Simulation summary

formula, space group, system, theory, remark, result, measured
Sr2SiO4, I4/mmm, -, DFT-PBEsol, -, total (electronic + ionic) dielectric constant 16.1, -
GaInSc4N2, P-6m2, -, DFT (LDA), -, mean density of states in a window of roughly ±0.2 eV centred on E_F 0.531 states/eV per atom, -
Te4As3PI4, P3m1, -, DFT (LDA), doubtful, CBM effective mass 0.58 m_e, -
Mg2AsP7, P1, "(001) biaxial strain, ε = +2%", DFT (LDA), -, elastic strain energy 5.403 meV per atom; half-trace of the in-plane stress tensor (compression negative) 2.151 GPa, -
Au2Cu2In, C2/m, -, rMS-RPBEl, -, enthalpy of formation -0.10 eV/atom, -
GaAlBa6O10, I-42m, -, SCAN, doubtful: it includes the strain energy of another functional's geometry, enthalpy of formation -2.75 eV/atom, -
cubic AlN, F-43m, "[001], [110] shear strain component = +1.2%", MEAM (force field), without LO-TO splitting, highest optical phonon frequency at Γ 806 cm-1, "AlN (F-43m): highest zone-centre phonon 646 cm⁻¹ (film, infrared spectroscopic ellipsometry)"
Zn3BeSe2Te2, Pmm2, P = 1.5 GPa, DFT-PBEsol, -, theoretical energy gap 1.42 eV, -
Hf2ZrSnSe8, P3m1, -, optB88-vdW, -, direction-averaged hole mass m_h (harmonic mean) 0.317 m_e, -
Si4C3Ge, P-43m, P = 3 GPa, DFT-PBEsol, -, volume per atom 12.4 Å3/atom, -
LaCu2In3, P6/mmm, -, HSEsol, -, mean density of states in a window of roughly ±0.2 eV centred on E_F 0.290 states/eV per atom; Hill-averaged shear modulus G_H 45.11 GPa; Hill-averaged Young's modulus 114.4 GPa; second-order elastic constant C11 132.2 GPa; second-order elastic constant C12 54.58 GPa; second-order elastic constant C13 57.48 GPa, -
MnPtS4, P2/m, -, rVV10, not the ground state, bulk elastic modulus 43 GPa, -